At the PET-MAD-S 1.6 (machine-learned potential) level, monoclinic ordered YSc₀.₅In₀.₅N₂ in #12 (-1% equibiaxial strain in (100)) shows an atomic volume of 13.1 Å³ per atom.
At the SevenNet-0 (machine-learned potential) level, tetragonal CrTiPb₂O₆ in #123 shows an atomic volume of 12.3 Å³ per atom.
According to SevenNet-l3i5 (machine-learned potential), monoclinic ordered GeS₀.₇₅Se₀.₂₅ in #12 has an atomic volume of 20.9 Å³ per atom.
According to GFN1-xTB (tight binding), monoclinic Si₅Ge₇ in #8 (3 GPa) has an atomic volume of 22.4 Å³ per atom.
At the SevenNet-l3i5 (machine-learned potential) level, tetragonal InLaSb in #109 (0.5 GPa) shows an atomic volume of 31.5 Å³ per atom.
According to PET-OMat-S (machine-learned potential), tetragonal Co₉NbTaTi in #99 (+2% equibiaxial strain in (001)) has an atomic volume of 12.1 Å³ per atom.
According to GFN1-xTB (tight binding), Sn2GeSi in R3m (-1.2% uniaxial strain along [11-20]) has an atomic volume of 27.6 Å³ per atom.
According to PBE, rhombohedral ordered InGa₀.₅Al₀.₅O₃ in #146 has an atomic volume of 11.0 Å³ per atom.
At the r²SCAN level, monoclinic ordered MoSi₀.₅Ge₁.₅ in #6 (+1% equibiaxial strain in (001)) shows an atomic volume of 15.5 Å³ per atom.
At the PET-MAD-S 1.6 (machine-learned potential) level, tetragonal Zr₃PbBa₂O₉ in #123 (5 GPa) shows an atomic volume of 14.3 Å³ per atom.
According to r²SCAN, tetragonal RuTi₂Sr₃O₉ in #123 has an atomic volume of 12.0 Å³ per atom.
Experimentally, unstrained MnCr2O4 (Fd-3m) has a volume of 10.72 Å³/atom (diffraction). According to PET-OMat-S (machine-learned potential), MnCr2O4 in I41md (+1.5% biaxial strain in the (100) plane) has an atomic volume of 11.6 Å³ per atom.